{"formula": "Ru2Nb3TaSi4", "sg": "Cm", "xc": "DFT-HSE06", "computed E_g [eV]": 0.00}
{"formula": "HgPbSe2", "sg": "Pnma", "xc": "DFT-HSE06", "computed E_g [eV]": 1.31}
{"formula": "rock-salt AlSb", "sg": "Fm-3m", "expt.": "AlSb (phase not stated): band gap = 1.65 eV (77 K, indirect)", "xc": "HSE06+D3(BJ)", "computed E_g [eV]": 0.00}
{"formula": "Sc2CaO4", "sg": "Pnma", "case": "uniaxially strained by +4.5% along [010], zero transverse strain", "xc": "PBE0", "computed E_g [eV]": 5.94}
{"formula": "FeLaO3", "sg": "R-3c", "xc": "PBEsol+SOC", "computed E_g [eV]": 0.00}
{"formula": "VCa2O3", "sg": "Immm", "xc": "PBEsol+DMFT", "computed E_g [eV]": 3.00}
{"formula": "Ni3Te4", "sg": "R-3m", "case": "at 5 GPa", "xc": "HISS", "computed E_g [eV]": 0.00}
{"formula": "Hg3MgS2Se2", "sg": "R3m", "case": "(0001) biaxial strain, ε = -1%", "xc": "mBJ", "computed E_g [eV]": 0.64}
{"formula": "Pd4Ag5", "sg": "Immm", "xc": "DFT-r2SCAN", "computed E_g [eV]": 0.00}
{"formula": "Ta13Cu3", "sg": "Amm2", "case": "constrained to the Cu3Mo13 lattice", "xc": "HISS", "computed E_g [eV]": 0.00}
{"formula": "Ga4In2Te5Se", "sg": "Cm", "xc": "DFT (LDA)", "computed E_g [eV]": 0.71}
{"formula": "C5FeO5", "sg": "C2/c", "xc": "CAM-B3LYP", "computed E_g [eV]": 8.03}
{"formula": "Chevrel-phase Mo3S4", "case": "under 3 GPa", "expt.": "Mo3S4 (Mo6PbS8 type, R-3) at ambient pressure: band gap = 0 eV (a metal, no gap)", "xc": "non-SCC DFTB+LJ (tight binding)", "remark": "doubtful: it relaxed to a cell whose proportions differ from the given one's by over 8%", "computed E_g [eV]": 0.15}
{"formula": "Ni3P2", "sg": "P-4m2", "case": "+2% uniaxial strain along [100]", "xc": "optB88-vdW", "computed E_g [eV]": 0.00}
{"formula": "Li4BaSb2", "sg": "R-3m", "case": "+2.25% [0001]/[11-20] shear strain", "xc": "HSE03", "computed E_g [eV]": 0.83}
{"formula": "alpha-Bi2SeO5", "xc": "r2SCAN+D3(BJ)", "computed E_g [eV]": 3.39}
{"formula": "SrZnBiSb", "sg": "I4/mmm", "xc": "M06-SX", "computed E_g [eV]": 0.00}
{"formula": "Zr4N2SbS", "sg": "P-6m2", "xc": "DFT-HSE06", "computed E_g [eV]": 0.00}
{"formula": "Al5B2P2As5", "sg": "R3m", "case": "(0001) in-plane biaxial strain of +3%, no out-of-plane cell relaxation", "xc": "DFT-PBEsol", "computed E_g [eV]": 0.25}
{"formula": "Na2H4InO4Br", "sg": "P4/nmm", "case": "constrained to the Na2H4InO4Cl lattice", "xc": "evGW0@PBEsol", "computed E_g [eV]": 6.15}
{"formula": "InCo2Y", "sg": "Pmma", "xc": "AM05", "computed E_g [eV]": 0.00}
{"formula": "AlAu5Mn", "sg": "P4/mmm", "xc": "DFT-PBEsol", "computed E_g [eV]": 0.00}
{"formula": "CrLiCs2Br6", "sg": "P-3m1", "case": "FM configuration", "xc": "PBE0", "computed E_g [eV]": 3.89}
{"formula": "AlInPSb", "sg": "P3m1", "xc": "PBEsol+D3(BJ)", "computed E_g [eV]": 0.00}
{"formula": "RuHfCl6", "sg": "P-31m", "xc": "r2SCAN+rVV10", "computed E_g [eV]": 2.00}
{"formula": "Ca3GeO", "sg": "Imma", "case": "+1% [100] uniaxial strain", "expt.": "unstrained Ca3GeO (Imma): band gap = 0.8 eV (powder, diffuse reflectance)", "xc": "DFT-PBEsol", "remark": "doubtful: the gap is so narrow that the bands may be crossed or inverted", "computed E_g [eV]": 0.02}
{"formula": "InBAl2N4", "sg": "P3m1", "xc": "evGW0@r2SCAN", "computed E_g [eV]": 2.42}
{"formula": "PdRhAs", "sg": "P4/nmm", "case": "+1.6% [100] uniaxial strain", "xc": "DFT-HSE06", "computed E_g [eV]": 0.00}
{"formula": "MgHg3CdSe5", "sg": "Imm2", "case": "under 4.5 GPa", "xc": "DFT (LDA)", "computed E_g [eV]": 0.00}
{"formula": "Nb5VRhNi", "sg": "Pmm2", "xc": "AM05", "computed E_g [eV]": 0.00}
{"formula": "SnZrSe2S2", "sg": "P-4", "case": "(110) biaxial strain, ε = +1.6%", "xc": "optB86b-vdW", "computed E_g [eV]": 1.02}
{"formula": "Sn2ScN3", "sg": "P-3m1", "xc": "r2SCAN+SOC", "computed E_g [eV]": 0.00}